Calculated properties

Calculations on trigonal Cu2Ru (#164) (constrained to the NiCu2 lattice) with HSE06 yield an average DOS within approximately ±0.2 eV of the Fermi level of 0.436 states/eV per atom and a mean Fermi speed of 7.445 10⁵ m/s.
With LDA, we obtain for Zn4Cu3 (I4/mmm) an average DOS within approximately ±0.2 eV of the Fermi level of 0.224 states/eV per atom.
Calculations on tetragonal Mn2WVTa4 (#123) with GAM yield an average DOS within approximately ±0.2 eV of the Fermi level of 0.652 states/eV per atom.
With rMS-RPBEl, we obtain for ZrTiSe2Te2 (P3m1) (at 1.5 GPa) an average DOS within approximately ±0.2 eV of the Fermi level of 0.292 states/eV per atom.
Calculations on NiAs-type SnIr (under 3 GPa) with r2SCAN+rVV10 yield an average DOS within approximately ±0.2 eV of the Fermi level of 0.356 states/eV per atom and a mean Fermi speed of 8.531 10⁵ m/s.
Calculations on rhombohedral AlPdSr2 (#160) with r²SCAN yield an average DOS within approximately ±0.2 eV of the Fermi level of 0.788 states/eV per atom, a mean Fermi speed of 4.272 10⁵ m/s, a G_VRH of 6.76 GPa, an aggregate Young's modulus Y (VRH) of 18.54 GPa, an elastic modulus C11 of 44.23 GPa and an elastic modulus C12 of 29.26 GPa.
Calculations on fct iron platinum with SCAN yield an average DOS within approximately ±0.2 eV of the Fermi level of 0.584 states/eV per atom, a mean Fermi speed of 5.646 10⁵ m/s, a degree of spin polarisation around EF of -51.02 % and a highest spin magnetic moment among all atomic sites of 3.214 Bohr magnetons. Experiment gives it an ordered moment of 2.8 μB (for Fe, by neutron diffraction, on a bulk sample).
Calculations on tetragonal W4Ta5 (#139) with OFR2 yield an average DOS within approximately ±0.2 eV of the Fermi level of 0.827 states/eV per atom.
Calculations on orthorhombic AgCu3Zr2Ge4 (#21) (constrained to the Zr2Cu3AgSi4 lattice) with HLE17 yield an average DOS within approximately ±0.2 eV of the Fermi level of 0.324 states/eV per atom.
With HSE06+D3(BJ), we obtain for trigonal GaAgSTe (#156) an average DOS within approximately ±0.2 eV of the Fermi level of 0.356 states/eV per atom.
Calculations on tetragonal AuNb8 (#139) (-2% equibiaxial strain in (001)) with OFR2 yield an average DOS within approximately ±0.2 eV of the Fermi level of 0.898 states/eV per atom.
Calculations on NiCo3Ge3Si (R3) (-0.8% biaxial strain in the (10-10) plane) with HSE06 yield an average DOS within approximately ±0.2 eV of the Fermi level of 0.277 states/eV per atom, an energy difference ΔE with respect to the unstrained lattice of 1.656 meV/atom and a mean biaxial stress (tension positive) of -2.885 GPa.
With HSE06, we obtain for hexagonal AlZnV4C2 (#187) (uniaxially strained by +1% along [1-100]) an average DOS within approximately ±0.2 eV of the Fermi level of 0.399 states/eV per atom, an energy difference ΔE with respect to the unstrained lattice of 0.893 meV/atom and a uniaxial stress σ (positive in tension) of 2.863 GPa.
Calculations on hexagonal RuTaGe (#187) with WC yield an average DOS within approximately ±0.2 eV of the Fermi level of 0.492 states/eV per atom, a mean Fermi speed of 5.907 10⁵ m/s, a G_VRH of 88.76 GPa, an aggregate Young's modulus Y (VRH) of 236.6 GPa, an elastic modulus C11 of 411.8 GPa and an elastic modulus C12 of 238.2 GPa.
Calculations on FeGa2Al6 (P-62m) with r²SCAN yield an average DOS within approximately ±0.2 eV of the Fermi level of 0.260 states/eV per atom, a degree of spin polarisation around EF of 3.32 %, a G_VRH of 44.32 GPa, an aggregate Young's modulus Y (VRH) of 114.1 GPa, an elastic modulus C11 of 173.5 GPa and an elastic modulus C12 of 66.06 GPa.
With r²SCAN, we obtain for orthorhombic MgHf2C (#63) an average DOS within approximately ±0.2 eV of the Fermi level of 0.450 states/eV per atom.